Q: What does PET-OMAD-S+D3(BJ) (machine-learned potential) give for SrAl2P2 in P63/mmc?
A: The shear modulus (Hill average) is 46.41 GPa, the Young's modulus (Hill average) is 114.1 GPa, the elastic constant C11 is 136.7 GPa, the elastic constant C12 is 43.47 GPa, the elastic constant C13 is 36.86 GPa and the elastic constant C33 is 125.7 GPa.

Task: estimate the SevenNet-l3i5 (machine-learned potential) result for orthorhombic Ag2ZnGeS2Se2 in Fmm2.
Answer: shear modulus (Hill average) 14.52 GPa, Young's modulus (Hill average) 39.74 GPa, Poisson's ratio (Hill average) 0.369, longitudinal speed of sound in a polycrystal 3.734 km/s, transverse speed of sound in a polycrystal 1.703 km/s and elastic Debye temperature 198.5 K

Q: What does MACE-MPA-0 (machine-learned potential) give for orthorhombic Hf3Bi2Sb in Cmcm?
A: The shear modulus (Hill average) is 45.09 GPa, the Young's modulus (Hill average) is 114.5 GPa, the Poisson's ratio (Hill average) is 0.270, the longitudinal speed of sound in a polycrystal is 3.398 km/s, the transverse speed of sound in a polycrystal is 1.909 km/s and the elastic Debye temperature is 219.1 K.

Task: estimate the MACE-MPA-0+D3(BJ) (machine-learned potential) result for orthorhombic Ba2CdPBi in Cmc21.
Answer: shear modulus (Hill average) 17.64 GPa, Young's modulus (Hill average) 45.47 GPa, Poisson's ratio (Hill average) 0.289, longitudinal speed of sound in a polycrystal 3.086 km/s, transverse speed of sound in a polycrystal 1.682 km/s and elastic Debye temperature 173.4 K

Q: What does PBEsol give for rhombohedral In5Ga2As7 in R3m?
A: The shear modulus (Hill average) is 28.41 GPa, the Young's modulus (Hill average) is 73.30 GPa, the elastic constant C11 is 99.96 GPa, the elastic constant C12 is 39.02 GPa, the elastic constant C13 is 33.41 GPa and the elastic constant C33 is 111.7 GPa.

Q: What does rigid-ion Morse (force field) give for rhombohedral Mg2Sc3AlO8 in R-3m?
A: The shear modulus (Hill average) is 72.60 GPa, the Young's modulus (Hill average) is 190.6 GPa, the elastic constant C11 is 272.8 GPa, the elastic constant C12 is 124.8 GPa, the elastic constant C13 is 109.0 GPa and the elastic constant C33 is 291.5 GPa.

Task: estimate the MACE-MPA-0 (machine-learned potential) result for tetragonal ScFe2Ga4 in I4/mmm.
Answer: shear modulus (Hill average) 58.09 GPa, Young's modulus (Hill average) 147.2 GPa, elastic constant C11 174.8 GPa, elastic constant C12 76.41 GPa, elastic constant C13 54.10 GPa and elastic constant C33 230.2 GPa

Task: estimate the MACE-MPA-0 (machine-learned potential) result for InAl3P3As in P3m1.
Answer: shear modulus (Hill average) 36.89 GPa, Young's modulus (Hill average) 96.19 GPa, elastic constant C11 135.3 GPa, elastic constant C12 64.57 GPa, elastic constant C13 44.54 GPa and elastic constant C33 156.7 GPa

Task: estimate the PET-OMat-S (machine-learned potential) result for rhombohedral Pb4CdSe3Te2 in R-3m.
Answer: shear modulus (Hill average) 14.01 GPa, Young's modulus (Hill average) 38.06 GPa, elastic constant C11 57.83 GPa, elastic constant C12 39.13 GPa, elastic constant C13 36.00 GPa and elastic constant C33 65.33 GPa

Q: What does PET-OMat-S (machine-learned potential) give for rhombohedral Ta2W3Nb2 in R-3m?
A: The shear modulus (Hill average) is 56.31 GPa, the Young's modulus (Hill average) is 155.8 GPa, the elastic constant C11 is 298.9 GPa, the elastic constant C12 is 186.5 GPa, the elastic constant C13 is 188.3 GPa and the elastic constant C33 is 286.1 GPa.

Task: estimate the MACE-MPA-0 (machine-learned potential) result for Rh2Ga2Ge in P-3m1.
Answer: shear modulus (Hill average) 47.61 GPa, Young's modulus (Hill average) 128.5 GPa, elastic constant C11 198.3 GPa, elastic constant C12 109.0 GPa, elastic constant C13 110.9 GPa and elastic constant C33 220.0 GPa

Q: What does MACE-MPA-0 (machine-learned potential) give for orthorhombic TiCr2B4 in Immm?
A: The shear modulus (Hill average) is 213.3 GPa, the Young's modulus (Hill average) is 514.0 GPa, the Poisson's ratio (Hill average) is 0.205, the longitudinal speed of sound in a polycrystal is 10.23 km/s, the transverse speed of sound in a polycrystal is 6.235 km/s and the elastic Debye temperature is 1007 K.

Task: estimate the SevenNet-l3i5 (machine-learned potential) result for tetragonal Mg2Co2Sn in P4/mbm.
Answer: shear modulus (Hill average) 22.67 GPa, Young's modulus (Hill average) 61.95 GPa, elastic constant C11 128.5 GPa, elastic constant C12 91.60 GPa, elastic constant C13 50.64 GPa and elastic constant C33 86.82 GPa

Q: What does MACE-MPA-0 (machine-learned potential) give for monoclinic Ni2Cu4In7Sn in Pm?
A: The shear modulus (Hill average) is 20.24 GPa, the Young's modulus (Hill average) is 54.90 GPa, the Poisson's ratio (Hill average) is 0.356, the longitudinal speed of sound in a polycrystal is 3.438 km/s, the transverse speed of sound in a polycrystal is 1.626 km/s and the elastic Debye temperature is 200.5 K.

Q: What does MEAM (force field) give for MnFe5Ni2 in P4/mmm?
A: The shear modulus (Hill average) is 61.50 GPa, the Young's modulus (Hill average) is 164.1 GPa, the highest zone-centre vibration of the computed cell is 284.7 cm⁻¹, the energy relative to the I4/mmm order is -1.817 meV/atom and the Poisson's ratio (Hill average) is 0.334.

Q: What does PET-OMat-S (machine-learned potential) give for trigonal Cs2AgCoCl6 in P-3m1 (on the lattice of Rb2AgCoCl6)?
A: The shear modulus (Hill average) is 3.80 GPa, the Young's modulus (Hill average) is 10.42 GPa, the elastic constant C11 is 28.21 GPa, the elastic constant C12 is 10.80 GPa, the elastic constant C13 is 2.64 GPa and the elastic constant C33 is 33.78 GPa.

Task: estimate the SevenNet-l3i5 (machine-learned potential) result for rhombohedral KCdN3O6 in R3.
Answer: shear modulus (Hill average) 8.76 GPa, Young's modulus (Hill average) 23.69 GPa, elastic constant C11 36.66 GPa, elastic constant C12 18.81 GPa, elastic constant C13 24.21 GPa and elastic constant C33 33.73 GPa

Q: What does MACE-MPA-0 (machine-learned potential) give for trigonal Ti3Co2Cu in P-3m1?
A: The shear modulus (Hill average) is 34.24 GPa, the Young's modulus (Hill average) is 95.44 GPa, the elastic constant C11 is 208.7 GPa, the elastic constant C12 is 135.6 GPa, the elastic constant C13 is 108.9 GPa and the elastic constant C33 is 223.9 GPa.

Task: estimate the r²SCAN result for tetragonal LaCoPb in P4/nmm (remark: doubtful).
Answer: shear modulus (Hill average) 30.88 GPa, Young's modulus (Hill average) 78.38 GPa, elastic constant C11 116.1 GPa, elastic constant C12 36.34 GPa, elastic constant C13 26.62 GPa and elastic constant C33 100.7 GPa

Q: What does PBEsol give for MgSn2PbTe4 in P2/m?
A: The shear modulus (Hill average) is 25.07 GPa, the Young's modulus (Hill average) is 63.65 GPa, the Poisson's ratio (Hill average) is 0.269, the longitudinal speed of sound in a polycrystal is 3.454 km/s, the transverse speed of sound in a polycrystal is 1.941 km/s and the elastic Debye temperature is 205.7 K.

Q: What does rVV10 give for CCl2OS in P21/c?
A: The shear modulus (Hill average) is 5.51 GPa, the Young's modulus (Hill average) is 14.26 GPa and the Poisson's ratio (Hill average) is 0.294.

Task: estimate the PBEsol result for tetragonal Ac2HfN2O2 in I4/mmm.
Answer: shear modulus (Hill average) 82.35 GPa, Young's modulus (Hill average) 210.5 GPa, elastic constant C11 297.1 GPa, elastic constant C12 66.15 GPa and elastic constant C13 99.78 GPa

Q: What does r²SCAN give for trigonal BaMgAg2P2O8 in P-3?
A: The shear modulus (Hill average) is 45.90 GPa, the Young's modulus (Hill average) is 119.5 GPa, the elastic constant C11 is 190.7 GPa, the elastic constant C12 is 90.08 GPa and the elastic constant C13 is 61.36 GPa.

Q: What does PBEsol give for monoclinic BaSi4O9 in C2?
A: The shear modulus (Hill average) is 56.10 GPa, the Young's modulus (Hill average) is 149.7 GPa, the Poisson's ratio (Hill average) is 0.334, the longitudinal speed of sound in a polycrystal is 7.392 km/s and the transverse speed of sound in a polycrystal is 3.693 km/s.

Q: What does PET-OMAD-S+D3(BJ) (machine-learned potential) give for rhombohedral SnGe3P4 in R-3m?
A: The shear modulus (Hill average) is 30.30 GPa, the Young's modulus (Hill average) is 75.46 GPa, the highest zone-centre vibration of the computed cell is 375.7 cm⁻¹, the energy relative to the C2/m order is 5.635 meV/atom and the Poisson's ratio (Hill average) is 0.245.

Task: estimate the PBEsol result for rhombohedral In6GaP7 in R3.
Answer: shear modulus (Hill average) 34.52 GPa, Young's modulus (Hill average) 88.76 GPa, elastic constant C11 122.2 GPa, elastic constant C12 46.12 GPa and elastic constant C13 38.55 GPa

Task: estimate the rigid-ion Morse (force field) result for bridgmanite (MgSiO3) in Pnma.
Answer: shear modulus (Hill average) 121.7 GPa, Young's modulus (Hill average) 312.4 GPa, Poisson's ratio (Hill average) 0.284, longitudinal speed of sound in a polycrystal 10.25 km/s, transverse speed of sound in a polycrystal 5.629 km/s and elastic Debye temperature 908.9 K
In the lab, it shows a shear modulus of 175 GPa (perovskite, 298 K), a Poisson's ratio of 0.2 (perovskite), a longitudinal speed of sound of 10.94 km/s (perovskite, 298 K, isotropic average), a transverse speed of sound of 6.57 km/s (perovskite, 298 K, Brillouin scattering) and a Debye temperature of 1080 K (300 K, from elastic constants, from Brillouin sound velocities of Yeganeh-Haeri). In the lab, MgSiO3 (phase not stated) shows a Young's modulus of 90 GPa (ceramic).

Task: estimate the SevenNet-l3i5 (machine-learned potential) result for monoclinic In3BN2As2 in Cm.
Answer: shear modulus (Hill average) 11.95 GPa, Young's modulus (Hill average) 34.18 GPa, Poisson's ratio (Hill average) 0.429, longitudinal speed of sound in a polycrystal 3.972 km/s, transverse speed of sound in a polycrystal 1.396 km/s and elastic Debye temperature 180.1 K

Task: estimate the MACE-MPA-0 (machine-learned potential) result for orthorhombic Pd6CoAl2 in Fmmm (remark: not the ground state).
Answer: shear modulus (Hill average) 51.34 GPa, Young's modulus (Hill average) 138.5 GPa, Poisson's ratio (Hill average) 0.349, longitudinal speed of sound in a polycrystal 4.827 km/s, transverse speed of sound in a polycrystal 2.325 km/s and elastic Debye temperature 318.4 K

Q: What does PBEsol give for cubic Cs2NaAsF6 in Fm-3m?
A: The shear modulus (Hill average) is 20.18 GPa, the Young's modulus (Hill average) is 51.51 GPa, the elastic constant C11 is 62.72 GPa, the elastic constant C12 is 26.23 GPa and the elastic constant C44 is 21.58 GPa.

Q: What does EAM (force field) give for AuAg in I41/amd (started as Fddd)?
A: The shear modulus (Hill average) is 34.01 GPa, the Young's modulus (Hill average) is 94.34 GPa, the elastic constant C11 is 159.8 GPa, the elastic constant C12 is 123.8 GPa, the elastic constant C13 is 129.3 GPa and the elastic constant C33 is 171.2 GPa.

Task: estimate the MACE-MPA-0 (machine-learned potential) result for cubic TiRhCoCu in F-43m.
Answer: shear modulus (Hill average) 45.91 GPa, Young's modulus (Hill average) 127.4 GPa, elastic constant C11 209.6 GPa, elastic constant C12 177.1 GPa, elastic constant C44 89.06 GPa and Poisson's ratio (Hill average) 0.387